DFT results

According to r²SCAN, a neutral O vacancy in NiVO4 [C2/m] has a change in net spin moment caused by a single vacancy of 2 Bohr magnetons.
At the r²SCAN level, Ga2TiO5 [Cmcm] shows an elongation of the crystal's equilibrium form of 1.17, a flatness of the crystal's equilibrium form of 1.11, a percentage area of the main crystallographic form in the equilibrium habit of 56 %, a ⟨γ⟩_Wulff of 0.957 J m⁻², a 5 nm particle formation energy of -2.418 eV per atom and a sphericity Ψ of the equilibrium particle shape of 0.87.
At the an optimally tuned hybrid (PBE-based) level, tetragonal Ga2MoO6 (gallium molybdenum oxide) [#136] shows a tuned short-range exact-exchange mixing parameter of 20.8 % and a ⟨r²⟩ − ⟨r⟩² of the Wannier function used for tuning of 1.12 Å².
At the r²SCAN level, cubic LiIrSn2 intermetallic [#225] shows a G of 20 GPa and a Young's modulus of 58 GPa.
According to r²SCAN, interstitial O in FeNi7 [Fm-3m] has an interstitial oxygen binding energy of -0.18 eV, a volume change on inserting one O atom of 10.6 Å^3 and a change in total magnetic moment of the cell on adding one O atom of 0.97 Bohr magnetons.
At the r2SCAN+rVV10 level, zinc-blende cadmium selenide [#216] shows an elongation of the crystal's equilibrium form of 1, a flatness of the crystal's equilibrium form of 1, a ⟨γ⟩_Wulff of 0.482 J m⁻², a 5 nm particle formation energy of -0.615 eV per atom and a sphericity Ψ of the equilibrium particle shape of 0.92.
At the r2SCAN+rVV10 level, a neutral Zn vacancy defect (VZn) in orthorhombic BaZnS2 (barium zinc sulfide) [#62] (under zinc-rich conditions) shows a defect formation enthalpy ΔH_f of 3.65 eV.
At the G0W0 from r2SCAN level, rhombohedral Y6TeO12 [#148] shows a one-shot GW band gap of 5.49 eV.
According to HSE06, tetragonal ZnGa2SnN4 (zinc gallium tin nitride) [#121] has a calculated band gap E_g of 1.90 eV.
According to r²SCAN, the (110) surface of Mn2FeSi [F-43m] has a surface energy of 2.07 J m⁻².
At the the study of doping limits (r2SCAN+rVV10, against HSE06's band edges) level, triclinic BiCuP2S6 [#2] shows an n-type doping limit below the conduction band minimum of 0.77 eV.
At the the study of doping limits (r2SCAN+rVV10, against HSE06's band edges) level, trigonal Mg2ZnP2 (magnesium zinc phosphide) [#156] shows an n-type doping limit below the conduction band minimum of 0.357 eV and a p-type Fermi-level pinning energy above the valence-band maximum of -0.11 eV.
At the r2SCANh level, tetragonal Al2GeS [#122] shows a calculated direct band gap of 2.29 eV, a bandgap calculated with spin–orbit coupling (SOC) of 1.91 eV, a ρ_calc of 3.02 g/cm^3 and a formation energy ΔE_cp relative to the most competing phases of 39 meV per atom.
At the r²SCAN level, YMn4Si2 [Cmmm] shows an incompressibility of 96 GPa.
According to r²SCAN, tetragonal Al2BiSb (aluminum bismuth antimonide) [#122] has a formation enthalpy of -0.14 eV per atom.
According to r²SCAN, a (111) slab of tetragonal MnBe15Sn16P32 (manganese beryllium tin phosphide) [#81] (remark: may be polar) has a surface energy of 0.99 J m⁻².
At the RPBE level, a (010) slab of orthorhombic Rb2ZrAs2 (rubidium zirconium arsenide) [#72] shows a DFT-RPBE adsorption energy E_ads of H of 0.73 eV.
According to r²SCAN, orthorhombic Rh5GeSi2 [#55] has a ρ_calc of 9.80 g/cm^3, a formation energy ΔE_cp relative to the most competing phases of 60 meV per atom, an atomisation energy per atom of 5.70 eV per atom and an electronic density of states at the Fermi level N(E_F) of 0.53 per eV per atom.
According to r²SCAN, cubic HfRh31 intermetallic [#221] has a formation enthalpy of -0.08 eV per atom.
According to r²SCAN, antifluorite dirubidium oxide has a volume per atom of 25.6 Å³/atom. As measured, it has a volume of 25.52 Å³/atom (diffraction).
According to r²SCAN, orthorhombic BaY2S4 (barium yttrium sulfide) [#62] has an ε_∞ (r2SCAN) of 5.43.
At the r²SCAN level, a rhombohedral MgB9N(0001) slab [#166] shows a surface energy of 2.89 J m⁻².
At the r²SCAN level, a B interstitial defect (B_i) in monoclinic V5C2 (vanadium carbide) [#15] shows a volume change on inserting one B atom of 6.6 Å^3 and a change in total magnetic moment of the cell on adding one B atom of 0.00 Bohr magnetons.
At the r²SCAN level, a (10-10) slab of rhombohedral Fe8Ir intermetallic [#148] (slab: large) shows an adsorption energy E_ads of O at the r2SCAN level of -1.123 eV.